Computed values

formula  space group  case  theory  remark  result  experiment
AgVO3  R-3  -  DFT (r2SCAN)  -  theoretical bandgap 1.59 eV  -
monoclinic C₄H₂N₁₀O₇  Pc, monoclinic  -  PET-OMAD-S+D3(BJ) (machine-learned potential)  -  volume 10.9 Å³/atom  volume 10.80 Å³/atom (173 K, diffraction)
orthorhombic Mn₃CoFe₄B₄  Amm2, orthorhombic  -  DFT (PBEsol)  -  total magnetic moment per atom 0.61 μ_B/atom  -
tetragonal ordered In₀.₇₅Al₀.₂₅P₀.₅Sb₀.₅  P4̄m2, tetragonal  -  DFT (PBEsol)  -  volume 28.0 Å³/atom  -
monoclinic W₄Ta₂Ti  C2/m, monoclinic  -  vdW-DF2  doubtful: it includes the strain energy of another functional's geometry  formation energy from the elements 0.01 eV per atom  -
monoclinic Ge₆H₂₂N₂O₆P₂  P2₁/c, monoclinic  -  MACE-MPA-0+D3(BJ) (machine-learned potential)  -  formation energy from the elements -0.60 eV per atom  -
monoclinic Ti₂HfN₃  P2₁/m, monoclinic  -  DFT (PBEsol)  -  bulk modulus B 282 GPa  -
monoclinic W₃Sr₂O₈  C2/m, monoclinic  under biaxial strain of -2.4% in the (010) plane  DFT (PBEsol)  -  volume 12.8 Å³/atom  -